First-principles data

Formula; Space group; experimental value; Functional; Result
orthorhombic K7As3; Amm2; -; hybrid DFT (HSE06); "computed minimum direct energy gap 0.75 eV; calculated density 2.28 g/cm³"
rhombohedral MgVO3; R3c; -; DFT (r2SCAN); computed minimum direct energy gap 0.28 eV
monoclinic Na2Li3CuO4; C2/m; -; hybrid DFT (HSE06); computed minimum direct energy gap 3.14 eV
hexagonal Ra2CrWO6; P-6m2; -; r²SCAN+U+rVV10; computed minimum direct energy gap 1.79 eV
monoclinic Ge(SeO3)2; P2_1/c; band gap 5.27 eV (powder, optical diffuse reflectance); DFT (PBE); computed minimum direct energy gap 3.44 eV
hexagonal RbAgSe; P6_3/mmc; -; DFT (PBE); computed minimum direct energy gap 0.09 eV
tetragonal Sr2RuH4; I4/mmm; -; hybrid DFT (HSE06); computed minimum direct energy gap 0.77 eV
orthorhombic LiAlS2; Pna2_1; -; PBE0; "computed minimum direct energy gap 6.10 eV; calculated density 2.05 g/cm³"
monoclinic ordered CuGa0.5Al0.5Se2; Pc; -; hybrid DFT (HSE06); computed minimum direct energy gap 1.69 eV
rhombohedral KBC7; R-3m; -; hybrid DFT (HSE06); computed minimum direct energy gap 0.70 eV
monoclinic SrBr2; C2/m; -; hybrid DFT (HSE06); computed minimum direct energy gap 5.43 eV
cubic TiVF6; Fm-3m; -; DFT (r2SCAN); computed minimum direct energy gap 0.58 eV
monoclinic Mg3SbAs; C2/m; -; r²SCAN+rVV10; computed minimum direct energy gap 1.83 eV
trigonal LiMnRuBr6; P312; -; r²SCAN+U+rVV10; computed minimum direct energy gap 0.32 eV
hexagonal CsPF6; P6_3/mmc; -; r²SCAN0; "computed minimum direct energy gap 11.35 eV; calculated density 3.44 g/cm³; ΔE vs. competing phases -245 meV/atom"
rhombohedral Li2MnF6; R32; -; DFT (r2SCAN); computed minimum direct energy gap 3.40 eV
FeO; Pnma; -; r²SCAN+U; computed minimum direct energy gap 0.95 eV
monoclinic ordered Cs0.5Li0.5MgBi; C2/m; -; HSEsol; "computed minimum direct energy gap 1.30 eV; calculated density 5.05 g/cm³; ΔE vs. competing phases 40 meV/atom"
orthorhombic Li3OF; Cmcm; -; hybrid DFT (HSE06); computed minimum direct energy gap 5.81 eV
rhombohedral MgTiN2; R-3m; -; r²SCANh; "computed minimum direct energy gap 2.40 eV; calculated density 4.29 g/cm³; ΔE vs. competing phases -134 meV/atom"
K2AgCuF6; Fm-3m; -; hybrid DFT (HSE06); "computed minimum direct energy gap 1.96 eV; calculated density 3.94 g/cm³"
alpha-GeTe; R3m; density 6.2 g/cm³; r²SCANh; "computed minimum direct energy gap 1.20 eV; calculated density 5.92 g/cm³"
trigonal PbTi2O6; P-31m; -; r²SCANh; "computed minimum direct energy gap 2.76 eV; calculated density 6.53 g/cm³; ΔE vs. competing phases 20 meV/atom"
cubic perovskite CsCdF3; Pm-3m; -; hybrid DFT (HSE06); computed minimum direct energy gap 6.83 eV